AlIn₂Sb₃ (space group Pmmn, No. 59), (100) slab, 10.0 Å thick layer by SOGGA => work function Φ 4.09 eV
NbZrHfS₆, neutral niobium-on-zirconium antisite in a sheet, 36-atom supercell by r²SCAN+SOC => work function Φ 5.63 eV
Ru₂Si (space group C2/m, No. 12), (001) slab, 21.7 Å thick layer by HSE12s => work function Φ 4.36 eV
Ga₂Ca₃Ge₄ (space group C2/m, No. 12), (010) slab, 8.2 Å thick layer by optPBE-vdW (remark: doubtful: the cells may differ in a second way, such as a distortion that only some of them made, so their differences needn't come from the stated change) => work function Φ 3.69 eV
V2AlC (space group R3m), (11-20) surface, 8.6 Å film by r²SCAN => work function Φ 3.80 eV
Ti₃C₂O (space group C2/m, No. 12), (010) slab, 4.5 Å thick layer by r²SCAN+D3(BJ)-ATM => work function Φ 3.32 eV
GaAg₂AuLa₄ (space group R3̄m, No. 166), (101̄0) slab, 6.1 Å thick layer by PBEsol => work function Φ 3.05 eV
Sn₂Lu (space group Cmcm, No. 63), (001) slab, 8.5 Å thick layer by PBEsol => work function Φ 4.00 eV
W₈Ti (space group I4/mmm, No. 139), (110) slab, 13.4 Å thick layer by r²SCAN => work function Φ 4.89 eV
4Hb-TaS₂ (space group P6₃/mmc, No. 194), 2D slab, 1-layer by HISS+SOC => work function Φ 5.19 eV [observed: TaS2 (P-3m1): work function = 5.2 eV]
Sn₂In₃PtY₃ (space group P6̄2m, No. 189), (101̄0) slab, 6.5 Å thick layer by optPBE-vdW (remark: doubtful) => work function Φ 3.75 eV
RhMgSi₂ (space group Cmcm, No. 63), (010) slab, 4.5 Å thick layer by v2-sregTM => work function Φ 4.34 eV